{"formula": "AgNiSn", "sg": "P42/mmc", "xc": "PBEsol", "elastic constant C33 [GPa]": 186.5, "elastic constant C44 [GPa]": 45.15, "Poisson's ratio (Hill average)": 0.344, "longitudinal speed of sound in a polycrystal [km/s]": 4.283, "transverse speed of sound in a polycrystal [km/s]": 2.088, "elastic Debye temperature [K]": 267.6}
{"formula": "TiWCu2Ge4", "sg": "P4mm", "xc": "PBEsol", "elastic constant C33 [GPa]": 227.2, "elastic constant C44 [GPa]": 90.06, "Poisson's ratio (Hill average)": 0.285, "longitudinal speed of sound in a polycrystal [km/s]": 5.215, "transverse speed of sound in a polycrystal [km/s]": 2.862, "elastic Debye temperature [K]": 390.7}
{"formula": "ScZr2N3", "sg": "P-3m1", "xc": "PBEsol", "elastic constant C33 [GPa]": 446.1, "elastic constant C44 [GPa]": 185.0, "Poisson's ratio (Hill average)": 0.223, "longitudinal speed of sound in a polycrystal [km/s]": 8.583, "transverse speed of sound in a polycrystal [km/s]": 5.124, "elastic Debye temperature [K]": 746.5}
{"formula": "LaRu2GeSi", "sg": "I4mm", "xc": "PBEsol", "elastic constant C33 [GPa]": 183.5, "elastic constant C44 [GPa]": 69.10, "Drude plasma energy (mean over directions) [eV]": 4.215, "Drude plasma energy (in the basal plane) [eV]": 3.339, "Drude plasma energy (along c) [eV]": 5.567, "resistivity times mean free path, ρλ (mean over directions) [10⁻¹⁶ Ω m²]": 15.70}
{"formula": "Zr5Zn", "sg": "P4/mmm", "xc": "HSE06", "elastic constant C33 [GPa]": 119.5, "elastic constant C44 [GPa]": 65.75, "Poisson's ratio (Hill average)": 0.306, "longitudinal speed of sound in a polycrystal [km/s]": 4.778, "transverse speed of sound in a polycrystal [km/s]": 2.525, "elastic Debye temperature [K]": 300.2}
{"formula": "CaCo3B2", "sg": "P6/mmm", "xc": "PBEsol", "elastic constant C33 [GPa]": 356.9, "elastic constant C44 [GPa]": 136.5, "Drude plasma energy (mean over directions) [eV]": 3.226, "Drude plasma energy (in the basal plane) [eV]": 2.884, "Drude plasma energy (along c) [eV]": 3.818, "resistivity times mean free path, ρλ (mean over directions) [10⁻¹⁶ Ω m²]": 18.70}
{"formula": "MgTaI4", "sg": "R-3m", "xc": "rVV10", "elastic constant C33 [GPa]": 34.57, "elastic constant C44 [GPa]": 7.99, "Poisson's ratio (Hill average)": 0.282}
{"formula": "C40 CrSi2", "xc": "PBEsol", "elastic constant C33 [GPa]": 439.4, "elastic constant C44 [GPa]": 160.2, "Poisson's ratio (Hill average)": 0.187, "longitudinal speed of sound in a polycrystal [km/s]": 9.166, "transverse speed of sound in a polycrystal [km/s]": 5.688, "elastic Debye temperature [K]": 825.0, "experimental value": "C33 385.2 GPa (single crystal), C44 149.1 GPa (single crystal), Poisson's ratio 0.18, Debye temperature 793 K (single crystal, from elastic constants, from the single-crystal elastic constants of Nakamura)"}
{"formula": "Al3GaS3Se3", "sg": "R3", "xc": "PBEsol", "elastic constant C33 [GPa]": 156.7, "elastic constant C44 [GPa]": 37.70, "Poisson's ratio (Hill average)": 0.289, "longitudinal speed of sound in a polycrystal [km/s]": 5.849, "transverse speed of sound in a polycrystal [km/s]": 3.185, "elastic Debye temperature [K]": 397.2}
{"formula": "Al5P2AsBi2", "sg": "I-4m2", "xc": "PBEsol", "elastic constant C33 [GPa]": 89.57, "elastic constant C44 [GPa]": 38.67, "Poisson's ratio (Hill average)": 0.283, "longitudinal speed of sound in a polycrystal [km/s]": 4.811, "transverse speed of sound in a polycrystal [km/s]": 2.647, "elastic Debye temperature [K]": 300.3}
{"formula": "ordered Ca2Si0.5Ge0.5", "sg": "R-3m", "xc": "PBEsol", "elastic constant C33 [GPa]": 65.66, "elastic constant C44 [GPa]": 29.78, "Poisson's ratio (Hill average)": 0.230, "longitudinal speed of sound in a polycrystal [km/s]": 5.455, "transverse speed of sound in a polycrystal [km/s]": 3.229, "elastic Debye temperature [K]": 343.1}
{"formula": "ZrPtSe3Te", "sg": "P3m1", "xc": "HSE06+D3(BJ)", "elastic constant C33 [GPa]": 52.80, "elastic constant C44 [GPa]": 28.46, "Poisson's ratio (Hill average)": 0.216}